Computed values

formula  symmetry  case  functional  result  measured
BaTe2O6(110) surface  Cmcm  -  band alignment in G0W0 (on r2SCAN's bands)  ionisation energy by G0W0 7.20 eV; electron affinity by G0W0 at the most stable face 3.09 eV  -
Cu7AuP16  P1  -  DFT (r2SCAN)  density 4.82 g/cm³; energy above competing phases 20 meV/atom; cohesive energy 3.69 eV/atom  -
Be2Sn2AsP3  C2  O substituting for P  the study of a defect in HSE06 (with r2SCAN's lattice and size correction)  defect's donor level by HSE06, below the conduction-band bottom 1.24 eV; defect's acceptor level by HSE06, above the valence-band top 0.24 eV; defect's deepest level by HSE06, from the nearer band edge 0.24 eV  -
TaW4(0001) surface  R-3m  -  DFT (r2SCAN)  work function 4.20 eV  -
LaTaON2 (lanthanum tantalum oxynitride)  Fmmm  -  r2SCANh  calculated least direct gap 1.65 eV; density 9.25 g/cm³; energy above competing phases 51 meV/atom  LaTaON2 (alloy, Imma): band gap 2.0 eV (optical measurement)
Ca2GdO3  P-3m1  -  r2SCAN+rVV10  shear modulus 85 GPa; Young's modulus 211 GPa  -
HfZr2N  C2221  -  DFT (r2SCAN)  mean surface energy of the equilibrium shape 2.06 J/m²; flatness of the equilibrium shape 1.039; elongation of the equilibrium shape 1.08; sphericity of the equilibrium shape 0.95; formation energy of a 5 nm particle -0.752 eV per atom  -
Mg6HfO8  Fm-3m  -  DFT (r2SCAN)  electronic permittivity by r2SCAN 3.15  -